Simulation summary

zircon-type YAsO4 [I41/amd] by RPBE -> lattice constant a 7.234 Å, lattice constant c 6.378 Å [observed: a = 7.039, c = 6.272 Å (chernovite, single crystal)]
perovskite MnRbF3 [Pm-3m, #221], on the r2SCAN+U structure by PBEsol (remark: on the structure from r²SCAN+U, of the electrons alone, at long wavelengths) -> refractive index 1.66, birefringence 0.000 [observed: refractive index 1.478 (at 589 nm)]
ZnIn2Te4 [I-4] by r2SCAN -> lattice constant c 12.483 Å [observed: a = 6.11, c = 12.22 Å]
perovskite MgKF3 by vdW-DF3-opt2 -> bulk modulus 73 GPa [observed: bulk modulus 75.6 GPa (perovskite, single crystal, 298 K, adiabatic, ultrasonic pulse)]
Ta4AlC3 [P63/mmc] by PBE -> isotropic shear modulus 149 GPa, isotropic Young's modulus 369 GPa, isotropic Poisson's ratio 0.241, elastic constant C11 454 GPa, elastic constant C12 130 GPa, elastic constant C13 139 GPa [observed: shear modulus 132 GPa (β, 413 MAX phase), Young's modulus 324 GPa (β, 413 MAX phase), Poisson's ratio 0.23 (β)]
cubic BiAgCs2Br6 by r2SCAN0 -> highest phonon at Γ with LO-TO splitting 181 cm⁻¹
TiMnO3-I by LAK -> spin moment of Mn 4.12 μB [observed: ordered moment 4.55 μB (trigonal, for Mn, 4.2 K)]
chalcopyrite GaCuS2 [I-42d, #122] by revTPSS -> elastic constant C33 109 GPa, elastic constant C44 45.9 GPa, elastic constant C66 47.0 GPa